Computed values

crystal & symmetry & system & theory & remark & result & experimental value \\
\hline
O6 Si2 Zr1 & #21 & +2.4% equibiaxial strain in (001) & DFT (PBEsol) & - & lattice constant a 5.311 Å; lattice parameter b 10.15 Å; unit-cell parameter c 5.815 Å; volumetric mass density 2.579 g/cm3; mean distance to the closest neighbouring atom 1.665 Å; distance from oxygen to the closest atom in its first coordination shell 1.629 Å & - \\
Nb1 O6 Sr2 Zr1 & #123 & - & DFT (PBEsol) & - & ΔH$_f$ -3.11 eV atom⁻¹ & - \\
SnSSe & - & sheet, +1.5% uniaxial strain in its plane, at right angles to a shortest lattice vector & DFT (PBE) & doubtful & IP 6.42 eV & - \\
WMoS3Se & P3m1 & -3.6% uniaxial strain along [0001] & GFN1-xTB (tight binding) & - & volume per atom 17.2 Å³/atom & - \\
K4 P2 Zn1 & #166 & - & r2SCAN meta-GGA & - & volume per atom 34.1 Å³/atom & volume = 34.53 Å³/atom (diffraction) \\
ordered MoS$_{1.5}$Se$_{0.5}$ & #156 & uniaxial [0001] strain of -2% & PBE+D2 & - & m$_e$* 0.56 m_e & - \\
Ga3AlAs4 & P3m1 & - & GFN1-xTB (tight binding) & - & volume per atom 23.4 Å³/atom & - \\
Cl4 Cs2 Hg1 & #4 & +1.6% equibiaxial strain in (010) & PBEsol+D3(BJ) & doubtful: it relaxed to a cell whose proportions differ from the given one's by over 8% & m$_e$* 0.54 m_e & - \\
ordered In$_{0.5}$Ga$_{0.5}$P & #156 & +1.5% equibiaxial strain in (0001) & GW (G₀W₀@PBE) & - & calculated band gap 1.07 eV & In0.5Ga0.5P (phase not stated): band gap = 1.83 eV (p-type layer in tandem cell) \\
InAlAs2 & Amm2 & - & r2SCAN meta-GGA & doubtful & volume per atom 20.8 Å³/atom & - \\
wurtzite BP & P63mc & - & DFT (PBEsol) & - & static ε$_r$ 9.4 & BP (phase not stated): static permittivity = 11 (zero frequency) \\
Bi1 S3 Sb1 & #5 & +1% equibiaxial strain in (001) & r²SCAN+D4 & - & hole conductivity effective mass (directional harmonic mean) 0.870 m_e; total energy per atom referenced to zero strain 0.563 meV/atom; average in-plane normal stress (+ tensile, − compressive) 0.376 GPa & - \\